Simulation summary

In4SbP3 in I-42m; r2SCAN; V/N 27.9 Å³ per atom
Cs5Te2Cl in Cmcm; PBE; V/N 74.8 Å³ per atom
Pb₂AgLiF₆ in #14; r2SCAN; V/N 14.6 Å³ per atom
NaAuTe4 in P21/c; r²SCAN+rVV10; V/N 31.0 Å³ per atom
Pt₃Li₂S₄ in #14; r²SCAN+rVV10; V/N 16.0 Å³ per atom
Hf2Ta2O9 in P-1; HSE06; V/N 10.2 Å³ per atom
Co(OH)₃·H₂O in #4; r²SCAN+U+rVV10; V/N 6.9 Å³ per atom
Fe₃Mn₃Si₂ in #229; PBE; V/N 11.5 Å³ per atom
FeNaK₃Cl₆ in #11; r²SCAN+U; V/N 42.2 Å³ per atom [lab value: FeNaK3Cl6 (R-3c): volume 25.66 Å³/atom (84 K, diffraction)]
TaZrTe in #129; r²SCAN+rVV10; V/N 23.2 Å³ per atom
Co4GaS8 in F-43m; r2SCAN; V/N 16.6 Å³ per atom
Li₅Te₂Cl in #156; HSEsol; V/N 22.2 Å³ per atom
GdTeI6 in P1; r2SCAN; V/N 46.7 Å³ per atom
β-NiO₂H; r²SCAN+U; V/N 8.4 Å³ per atom
ordered Au₃I₀.₅Br₁.₅ in #63; r2SCAN; V/N 28.8 Å³ per atom
ZnRh₅KP₂ in #123; r2SCAN; V/N 17.0 Å³ per atom
VCrCsCl₆ in #156; r²SCAN+rVV10; V/N 28.6 Å³ per atom
Pt₂PdMn₂ in #107; PBE; V/N 14.8 Å³ per atom
MoOCl₃ in #102; PBE; V/N 28.9 Å³ per atom
Nb₂Pu₃Np₂O₁₂ in #12; r2SCAN; V/N 14.4 Å³ per atom
InCdAcO₄ in #62; r2SCAN; V/N 15.0 Å³ per atom
FePS in #43; r2SCAN; V/N 13.2 Å³ per atom
SnAlPbBr₇ in #143; optB86b-vdW; V/N 35.2 Å³ per atom
B4O5S in P21/m; r²SCAN+rVV10; V/N 12.1 Å³ per atom
VBaF₄ in #36; r2SCAN; V/N 15.4 Å³ per atom
Zr2Te3Cl4 in Cm; r²SCAN+rVV10; V/N 28.2 Å³ per atom
NiKAsO₄ in #148; r2SCAN; V/N 14.6 Å³ per atom
BeZnGe₂N₄ in #25; r²SCANh; V/N 10.1 Å³ per atom
SnPtTe in #29; r²SCAN+rVV10; V/N 23.1 Å³ per atom
La3FeO6 in Cmc21; r2SCAN; V/N 15.8 Å³ per atom
PdS₂ in #164; vdW-DF-cx; V/N 16.7 Å³ per atom [lab value: PdS2 (Pbca): volume 18.99 Å³/atom (diffraction)]
CsB₃O₅ in #43; PBE; V/N 15.2 Å³ per atom [lab value: CsB3O5 (P212121): volume 13.49 Å³/atom (diffraction)]